DFT results

formula & space group & case & measured & theory & remark & result \\
\hline
hexagonal AsIInSc & P6̄m2 & under 2 GPa pressure & - & rev-vdW-DF2 & - & relative change in volume ΔV/V_0 -9.751 % \\
cubic Pt & Fm3̄m & - & C11 = 347 GPa (cubic, single crystal, 298 K), C12 = 254 GPa (extrapolated to 0 K), C44 = 76 GPa (fcc) & GFN1-xTB (tight binding) & - & C11 198.2 GPa; C12 189.5 GPa; C44 -20.37 GPa \\
monoclinic GaLiO₄Si & C2/m & under 4 GPa pressure & - & GGA-PBEsol & - & lowest zone-centre optic mode frequency (negative when imaginary) 107.7 cm^-1; ⟨ε_∞⟩ 3.426; long-wavelength refractive index n_∞ averaged over polarisation directions 1.851 \\
monoclinic Fe₂NiO₈V₃ & Cm & - & - & r²SCAN & - & net magnetization 0.0 μ_B/atom \\
cubic AuCl₆GaK₂ & Fm3̄m & - & - & HSE03 & - & calculated band-gap energy 0.2 eV \\
tetragonal O₂Ti & P4₂/mnm & at the lattice parameters of GeO₂ & unstrained O2Ti (anatase, I41/amd): hole mass = 0.8 m_e (298 K) & GGA-PBEsol & - & hole eff. mass (directional harmonic avg.) 2.012 m_0 \\
triclinic Hf₃O₈Zr & P1 & -1.5% isotropic strain within the (001) plane & - & GGA-PBE & - & volume 11 A^3/atom \\
rhombohedral As₄Ga₅P & R3m & +0.5% isotropic strain within the (0001) plane & - & GGA-PBEsol & - & volume 22 A^3/atom \\
rhombohedral As₃Ca₆P & R3̄m & - & - & GGA-PBEsol & - & density 2.663 g/cm^3; mean nearest-neighbour distance 2.888 Å; length of lattice vector a 9.462 Å; lattice parameter c 11.97 Å; average nearest-neighbor distance at the 4-coordinate Ca site 2.931 Å \\
orthorhombic O₄SiTi & Cmmm & uniaxial strain ε = +4.5% along [001] & - & GGA-PBEsol & doubtful & ⟨ε_∞⟩ 5.786 \\
hexagonal Mn₂SeTe & P6̄m2 & - & - & PET-OMat-S (machine-learned potential) & - & C44 21.18 GPa \\
Co3Fe & Pm-3m & on the lattice of Pt3Fe & - & GGA-PBEsol & - & mean nearest-neighbour distance 2.727 Å; average nearest-neighbor distance at the 12-coordinate Co site 2.727 Å \\
trigonal NTiW & P3m1 & - & - & GGA-PBEsol & - & C13 190.6 GPa; C33 469.4 GPa; C44 128.1 GPa; orientationally averaged unscreened plasma frequency 5.435 eV; ħω_p,ab 5.293 eV; Drude ħω_p (c-axis component) 5.709 eV \\
tetragonal CdTe₂Zn & P4̄m2 & -1% isotropic strain within the (001) plane & - & bond-order (force field) & - & volume 30 A^3/atom \\
trigonal AsNaSeTe & P3m1 & - & - & HSE06@PBE & - & calculated band-gap energy 0.9 eV \\
wurtzite ClLi & - & - & ClLi (Fm-3m): volume = 17.00 Å³/atom (diffraction) & GGA-PBEsol & - & volume 20 A^3/atom \\
rhombohedral C₂HfSi & R3m & - & - & PET-MAD-S 1.6 (machine-learned potential) & doubtful: the cell is unstable against strain in DFT & bulk modulus 159 GPa \\
cubic Ni & Fm3̄m & - & C12 = 147 GPa (single crystal, bulk value, ultrasonic), C44 = 124.2 GPa (single crystal, 298 K), ordered moment = 0.6 μB (for Ni, reduced to saturation at 0 K) & GGA-PBEsol & - & C12 184.0 GPa; C44 147.5 GPa; maximum atom-resolved spin moment 0.616 μ_B \\
monoclinic CdO₈W₂Zn & P2 & uniaxial [100] strain of +1.6%, laterally clamped & - & r²SCAN & - & mean nearest-neighbour distance 1.897 Å; shortest W–neighbor distance in the first coordination shell 1.794 Å; longest W bond length in the first coordination shell 2.108 Å \\
trigonal Al₂AsN & P3m1 & at the lattice parameters of Al₂NP & - & LDA & - & DOS within ~0.4 eV of E_F 0.228 states/eV per atom \\
rhombohedral CdMg₂O₄Zn & R3m & - & - & GGA-PBE & - & volume 11 A^3/atom \\
ZrS2 & - & sheet & - & GGA-PBE & - & average two-dimensional elastic modulus E_2D 75.95 N/m \\
tetragonal PbSe₂Zn & P4mm & - & - & MACE-MPA-0 (machine-learned potential) & without LO-TO splitting & highest phonon wavenumber at q = 0 (without LO–TO splitting) 167 cm^-1 \\
cubic BiCa₂O₆Ti & Fm3̄m & - & - & LDA & - & volume 13 A^3/atom \\
tetragonal In₃PSb₂ & I4̄m2 & +0.5% isotropic strain within the (001) plane & - & PET-MAD-S 1.6 (machine-learned potential) & - & strain energy 0.316 meV per atom; average in-plane stress (σ_xx + σ_yy)/2 (tensile > 0) 0.319 GPa \\
olivine-type AsFeLiO₄ & - & - & - & GGA-PBEsol & not the ground state & net magnetization 0.6 μ_B/atom \\
hexagonal CoIn₉KNi & P6̄m2 & +2.4% isotropic strain within the (101̄0) plane & - & GGA-PBEsol & - & lattice parameter c 4.370 Å; density 6.933 g/cm^3; mean nearest-neighbour distance 2.786 Å; shortest In–neighbor distance in the first coordination shell 2.495 Å; longest In bond length in the first coordination shell 3.270 Å; strain along the (101̄0) plane normal -1.718 % \\
hexagonal ILiO₃ & P6₃ & +1% isotropic strain within the (0001) plane & unstrained ILiO3 (P63): volume = 13.44 Å³/atom (diffraction) & PW91 & - & volume 14 A^3/atom \\
antifluorite K₂Se & - & - & volume = 37.69 Å³/atom (diffraction) & MACE-MPA-0 (machine-learned potential) & - & volume 39 A^3/atom \\
rhombohedral Li₂O₆SbTa & R3̄ & - & - & GGA-PBE & - & length of lattice vector a 5.214 Å; lattice parameter c 13.77 Å; density 6.343 g/cm^3; mean nearest-neighbour distance 1.982 Å \\
hexagonal Mo₅N₈W₃ & P6̄m2 & -0.75% isotropic strain within the (0001) plane & - & GGA-PBEsol & - & DOS within ~0.4 eV of E_F 0.383 states/eV per atom; strain energy 2.908 meV per atom; average in-plane stress (σ_xx + σ_yy)/2 (tensile > 0) -5.999 GPa \\
monoclinic Ga₂S₃ & Cc & at the lattice parameters of Ga₂Se₃ & - & GGA-PBE & - & conduction-band effective mass 0.27 m_0 \\